Computed values

monoclinic AuAsTe4 (space group C2/m), +1.5% [100] uniaxial strain
functional: DFT (PBEsol)
minimum optical phonon frequency ω_min at the Γ point (imaginary modes negative): 45.26 1/cm

orthorhombic Ga2Al4N3As3 (space group Pmm2)
functional: DFT (PBEsol)
volume per atom: 15.6 Å³/atom

monoclinic Nb5VN3 (space group Cm)
functional: PBEsol+DMFT
highest long-lived on-site d-electron moment in the paramagnetic (PM) phase: 0.281 μB
maximum short-time (τ = 0) d-shell moment: 1.860 μB
quasiparticle mass renormalisation: 1.196

In3Ga3As4P2 (space group P3m1)
functional: HSE06 hybrid DFT
computed smallest direct gap: 0.736 eV

tetragonal Mg2PtRhCu4 (space group I4/mmm)
functional: RPA@r2SCAN
heat of formation: -0.29 eV atom⁻¹

In3GaN2As2 (space group Cm), +0.5% biaxial strain in the (010) plane
functional: revM11
computed electronic band gap: 4.13 eV

orthorhombic PtNi5 (space group Cmmm), using the CoNi5 cell parameters
functional: HSE06 hybrid DFT
total magnetic moment per atom: 0.84 μB per atom

orthorhombic Pd3Cd (space group Pmm2)
functional: HSE06 hybrid DFT
heat of formation: -0.35 eV atom⁻¹

W2TiSi2C5 (space group R3m), +2% uniaxial strain along [0001]
functional: DFT (PBEsol)
density of states within about 0.2 eV of the Fermi energy: 0.357 states/eV per atom
elastic strain energy: 4.910 meV/atom
tension-positive uniaxial stress: 6.859 GPa

Mo
functional: DFT (PBEsol)
density of states within about 0.2 eV of the Fermi energy: 0.626 states/eV per atom
average Fermi velocity: 7.946 10⁵ m/s
Drude plasma energy ħω_p averaged over directions: 8.829 eV
ρ0λ averaged over transport directions: 5.876 10⁻¹⁶ Ω m²
observed: plasma energy 7.2 eV (295 K, Drude fit); Mo (Im-3m): product of resistivity and mean free path 6.2 10⁻¹⁶ Ω m² (film, 295 K, by Fuchs' model, Fuchs-Sondheimer fit of resistivity against thickness)

Ba3InO (space group Pm-3m)
functional: DFT (PBEsol)
density of states within about 0.2 eV of the Fermi energy: 0.924 states/eV per atom
Voigt–Reuss–Hill shear modulus: 17.54 GPa
VRH-averaged elastic modulus E: 45.36 GPa
stiffness matrix element C11: 57.36 GPa
stiffness matrix element C12: 26.06 GPa
stiffness matrix element C44: 18.93 GPa

rhombohedral ScZnAsO (space group R-3m)
functional: HISS
computed smallest direct gap: 1.384 eV

orthorhombic MgCuO2 (space group Cmme), -1.5% [010] uniaxial strain
functional: HSE06 hybrid DFT
volume per atom: 9.4 Å³/atom

tetragonal ordered K0.5Rb0.5HF2 (space group I422)
functional: HSE06 hybrid DFT
heat of formation: -2.34 eV atom⁻¹

cubic TaIrCu4 (space group F-43m)
functional: DFT (PBEsol)
electron-phonon resistivity at 300 K: 25.8 micro-ohm cm

monoclinic BiInF4 (space group C2/c), using the LuInF4 cell parameters
functional: HSE06 hybrid DFT
remark: without LO-TO splitting
maximum zone-center phonon frequency (no LO-TO splitting): 490 1/cm

monoclinic ordered Zr2In0.5Ga0.5 (space group C2/m)
functional: r2SCAN meta-GGA
remark: without LO-TO splitting
maximum zone-center phonon frequency (no LO-TO splitting): 210 1/cm

tetragonal WCo3Al2 (space group P4/mmm), +0.75% equibiaxial strain in (001)
functional: DFT (PBEsol)
remark: without LO-TO splitting
maximum zone-center phonon frequency (no LO-TO splitting): 391 1/cm

cubic Mn2FeGa
functional: PET-OMat-S (machine-learned potential)
incompressibility: 175 GPa

trigonal Mo6N (space group P-31m)
functional: DFT (PBEsol)
density of states within about 0.2 eV of the Fermi energy: 0.868 states/eV per atom
Voigt–Reuss–Hill shear modulus: 70.72 GPa
VRH-averaged elastic modulus E: 195.7 GPa
stiffness matrix element C11: 405.0 GPa
stiffness matrix element C12: 232.7 GPa
stiffness matrix element C13: 201.3 GPa

tetragonal ordered Ba0.5Sr0.5In0.25Ga0.75Al (space group I4mm), shear strain of +3% between the [110] and [001] directions
functional: HSE06 hybrid DFT
computed electronic band gap: 0.00 eV

TaCuGaAl (space group Pmmm)
functional: HSE12s
density of states within about 0.2 eV of the Fermi energy: 0.184 states/eV per atom
average Fermi velocity: 8.451 10⁵ m/s

Ba2Cr2OSe2F2 (space group I4/mmm)
functional: DFT (PBEsol)
remark: not the ground state; without LO-TO splitting
maximum zone-center phonon frequency (no LO-TO splitting): 397 1/cm

monoclinic Mg3Zr2TiN6 (space group C2/m)
functional: optB88-vdW
directionally averaged hole effective mass (harmonic mean): 0.473 m₀
formation energy referenced to the R-3m phases of MgTiN2 and MgZrN2: 20.43 meV/atom

trigonal ScCuSe2 (space group P-3m1)
functional: HSE06 hybrid DFT
volume per atom: 19.5 Å³/atom

KCd2AlS4 (space group I-42m)
functional: HSE06 hybrid DFT
electron band mass: 0.21 m₀

body-centered cubic SF6
functional: rVV10
minimum optical phonon frequency ω_min at the Γ point (imaginary modes negative): -42.06 1/cm

hexagonal MnCoGe (space group P6_3/mmc), -1.5% [11-20] uniaxial strain
functional: DFT (PBEsol)
minimum optical phonon frequency ω_min at the Γ point (imaginary modes negative): 97.68 1/cm

orthorhombic Al3BP2As2 (space group Pmm2)
functional: PET-OMAD-S (machine-learned potential)
volume per atom: 19.2 Å³/atom

orthorhombic AgPtCuAl (space group Pmmm)
functional: DFT (PBEsol)
volume per atom: 14.2 Å³/atom

triclinic NaAgHgSiSeTe3 (space group P1)
functional: PBEsol+D3
heat of formation: -0.24 eV atom⁻¹

rhombohedral ordered Cd0.75Hg0.25Se (space group R3m)
functional: SevenNet-0 (machine-learned potential)
heat of formation: -0.52 eV atom⁻¹